orthorhombic Ca₃AsN in Pnma, No. 62 | r2SCAN meta-GGA | volume per atom: 21.3 Å3/atom; vs experiment: volume 21.54 Å³/atom (diffraction)
cubic ordered Ga₁.₅Al₀.₅O₃ in Ia3̄, No. 206 | HSE06 hybrid DFT | theoretical bandgap: 4.88 eV; vs experiment: Ga1.5Al0.5O3 (alloy, monoclinic beta, C2/m): band gap 5.15 eV (film, XPS energy loss onset)